[DFT-PBEsol] Au2 Sb1 Sn1 [P4/mmm, #123] (remark: doubtful: the k-mesh, or the interpolation on it, may be too coarse): DOS within ~0.4 eV of EF = 0.438 states/eV per atom, energy per atom referenced to the R-3m atomic arrangement = 3.314 meV atom⁻¹
[B3LYP] Ge1 Si5 [P3m1, #156]: calculated VBM–CBM gap = 1.60 eV
[DFT-PBEsol] CaIr2In7 [I4/mmm]: K0 = 77 GPa
[PET-OMAD-S (machine-learned potential)] MgZnO2 [P3m1], -3% uniaxial strain along [11-20]: atomic volume = 11.7 Å³ per atom
[DFT-PBEsol] YPo [P63/mmc]: DOS within ~0.2 eV of EF = 0.679 states/eV per atom, isotropic shear modulus μ (Hill approximation) = 25.03 GPa, Hill-averaged Young's modulus = 65.65 GPa, c11 = 81.45 GPa, c12 = 39.79 GPa, c13 = 47.37 GPa
[PBEsol+DMFT] As1 Ca1 Fe1 P1 Rh1 [Imm2, #44], shear strain of +2.25% between the [010] and [001] directions: calculated VBM–CBM gap = 0.00 eV
[DFT-HSE06] Bi2 Mg1 O4 [C2/m, #12]: atomic volume = 14.6 Å³ per atom
[PBEsol+DMFT] Ba2SrRuSe6 [I4/m]: long-time d-shell moment in the paramagnet (maximum over sites) = 0.865 Bohr magnetons, maximum equal-time d-shell moment = 1.577 Bohr magnetons, quasiparticle mass enhancement 1/Z = 1.903
[DFT-HSE06] nickel monogermanide (NiGe) [C2/m, #12], +0.5% (001) biaxial strain: DOS within ~0.2 eV of EF = 0.243 states/eV per atom, strain energy = 0.549 meV atom⁻¹, mean in-plane stress σ∥ (positive = tensile) = 1.410 GPa
[SevenNet-l3i5 (machine-learned potential)] Nb2 Ni1 [P4/nmm, #129]: atomic volume = 16.1 Å³ per atom
[HSE06+D3] In2 Se1 Te1 [P63mc, #186]: calculated lowest direct bandgap = 0.945 eV
[r2SCAN+rVV10] tin(II) chloride (SnCl2) [Fm-3m, #225]: atomic volume = 27.0 Å³ per atom [experiment: SnCl2 (Pnma): volume 26.49 Å³/atom (diffraction)]